{"formula": "WTaS4", "case": "sheet", "xc": "PET-OMat-S (machine-learned potential)", "formation energy [eV/atom]": -0.95}
{"formula": "orthorhombic Pb3C2Ge", "sg": "Imm2, #44", "xc": "DFT-PBEsol", "formation energy [eV/atom]": 1.13}
{"formula": "trigonal TaBGe2", "sg": "P3m1, #156", "xc": "DFT-r2SCAN", "formation energy [eV/atom]": 0.28}
{"formula": "CdCu3O4", "sg": "P3m1", "xc": "MACE-MPA-0 (machine-learned potential)", "formation energy [eV/atom]": -0.66}
{"formula": "rhombohedral ZrCuN2", "sg": "R-3m, #166", "xc": "MACE-MPA-0 (machine-learned potential)", "formation energy [eV/atom]": -0.53}
{"formula": "wurtzite ZnSe", "sg": "P63mc", "xc": "PET-OMat-S (machine-learned potential)", "formation energy [eV/atom]": -0.71, "measured": "ZnSe (F-43m): formation enthalpy = -160 kJ/mol (298 K, thermochemical tables)"}
{"formula": "trigonal AlWCr2N4", "sg": "P3m1, #156", "xc": "DFT-r2SCAN", "remark": "doubtful: it includes the strain energy of another functional's geometry", "formation energy [eV/atom]": -0.59}
{"formula": "Ta2NbGe6", "sg": "C222", "xc": "DFT-PBE", "formation energy [eV/atom]": -0.28}